| crystal | space group | system | method | remark | volume [Å³ per atom] | experiment |
|---|---|---|---|---|---|---|
| Al2NP | R3m | biaxially strained by +0.8% in the (10-10) plane | rev-vdW-DF2 | - | 15.3 | - |
| Ge3Sn8C | P3m1 | biaxially strained by +3% in the (0001) plane | GGA-PBEsol | - | 29.7 | - |
| CaAgTeF | P4/nmm | - | PET-MAD-S 1.6 (machine-learned potential) | - | 21.0 | - |
| Y6C2N | C2/m | biaxially strained by -1.5% in the (010) plane | GGA-PBEsol | - | 21.0 | - |
| Al2AgCuTe4 | C2 | - | DFT-LDA | - | 28.0 | - |
| Sn3ZnS4 | R-3m | - | r²SCAN | - | 22.3 | - |
| A-La2O3 | - | biaxially strained by -2% in the (11-20) plane | GGA-PBEsol | - | 15.6 | unstrained La2O3 (Ia-3): volume = 18.62 Å³/atom (diffraction) |
| ZnCdSnSe3 | Imm2 | - | PET-OMAD-S (machine-learned potential) | - | 28.6 | - |
| GeSi7 | Cm | - | GFN1-xTB (tight binding) | - | 22.3 | - |
| InCu3Au4 | I4/mmm | uniaxially strained by +1.6% along [100] | PET-OMAD-S (machine-learned potential) | - | 15.4 | - |
| CuTa6P2 | P-62m | - | TM | - | 15.6 | - |
| RuTa15 | Pm-3m | pressurized to 10 GPa | PET-OMAD-S (machine-learned potential) | - | 16.5 | - |
| Ir3AgCu4 | Cm | +0.5% biaxial strain in the (001) plane | PET-OMAD-S (machine-learned potential) | - | 13.3 | - |
| Be2Ag3F7 | I4/mmm | pressurized to 16 GPa | GGA-PBEsol | - | 9.3 | - |
| Tl2CuNiCl6 | P-3m1 | - | r²SCAN | - | 23.9 | - |
| GaMnNb | I4mm | - | r²SCAN | doubtful: it relaxed to a cell whose proportions differ from the given one's by over 8% | 15.4 | - |
| TiWZr2Te8 | C2/m | biaxially strained by -4.5% in the (100) plane | r2SCAN+rVV10 | - | 26.8 | - |
| ZrTi2GeO8 | Cm | - | r²SCAN | - | 11.9 | - |
| AgRh3Ir2 | P3m1 | - | r²SCAN | - | 14.6 | - |
| D019 AlTi3 | - | biaxially strained by +1.2% in the (10-10) plane | r2SCAN-L | - | 16.7 | unstrained AlTi3 (P63/mmc): volume = 16.72 Å³/atom (300 K, diffraction) |
| B2Al4As5P | P3m1 | - | HSE | - | 19.3 | - |
| Ni12Zr2Si7 | P-3 | biaxially strained by -3.6% in the (11-20) plane | r²SCAN | - | 11.8 | - |
| CaZnPH | P63mc | - | GGA-PBEsol | - | 16.2 | - |
| InSbTe2 | Fd-3m | - | PET-OMAD-S (machine-learned potential) | - | 30.6 | - |
| C18H4F4N4S4 | P-1 | pressurized to 1.5 GPa | r2SCAN+D3(BJ) | - | 11.0 | C18H4F4N4S4 (P-1) at ambient pressure: volume = 12.15 Å³/atom (93 K, diffraction) |
| C6H8I4Hg2N2 | P-1 | - | r2SCAN+D4 | - | 18.0 | - |
| GaIn3As4 | Amm2 | biaxially strained by +4.5% in the (001) plane | vdW-DF3-opt1 | - | 29.9 | - |
| hcp Cr | - | - | HSE | - | 11.5 | Cr (Im-3m): volume = 11.99 Å³/atom (diffraction) |
| YNiAl3 | Pnma | +1.5% uniaxial strain along [010] | GGA-PBEsol | - | 17.3 | - |
| Sn3GeSi2 | C2221 | - | HSE | - | 27.6 | - |
| VHfO4 | P4/nmm | - | SevenNet-0 (machine-learned potential) | - | 10.1 | - |
| CaCrO3 | Pm-3m | - | optB88-vdW | not the ground state | 10.7 | - |